Q: What does SevenNet-0 (machine-learned potential) give for Al6NP5 (C222)?
A: The bulk modulus is 100 GPa.

Q: What does DFT-PBE give for orthorhombic Ca2Cu (Pnma) (uniaxial strain ε = +2.4% along [100])?
A: The density of states within about 0.4 eV of the Fermi level is 0.784 states/eV per atom.

Task: estimate the DFT-PBEsol result for hexagonal NbMo2ReS8 (P-6m2) (under biaxial strain of -2.25% in the (0001) plane).
Answer: theoretical band gap 0.0 eV

Task: estimate the PET-OMat-S (machine-learned potential) result for HgPb2Sn (Cm) (at 4.5 GPa) (remark: doubtful).
Answer: volume 27 Å³/atom

Task: estimate the HSE06@PBE result for tetragonal YBa2TaO6 (P4/mmm) (under 12 GPa).
Answer: theoretical band gap 2.3 eV
Measurements on YBa2TaO6 (Fm-3m) at ambient pressure find a band gap of 4.6 eV (powder, diffuse reflectance).

Task: estimate the SevenNet-l3i5 (machine-learned potential) result for orthorhombic KAlZr2O6 (Amm2).
Answer: shear modulus (Hill average) 23.88 GPa, Young's modulus (Hill average) 63.68 GPa, Poisson's ratio (Hill average) 0.333, longitudinal speed of sound in a polycrystal 5.610 km/s, transverse speed of sound in a polycrystal 2.806 km/s and elastic Debye temperature 352.0 K

Q: What does r²SCAN+rVV10 give for rhombohedral ScVC2 (R-3m) (remark: doubtful: it includes the strain energy of another functional's geometry)?
A: The formation energy is -0.6 eV/atom.

Task: estimate the DFT (LDA) result for monoclinic HfTiO4 (Pc).
Answer: mean distance from the Ti site to its 7 nearest neighbours 2.100 Å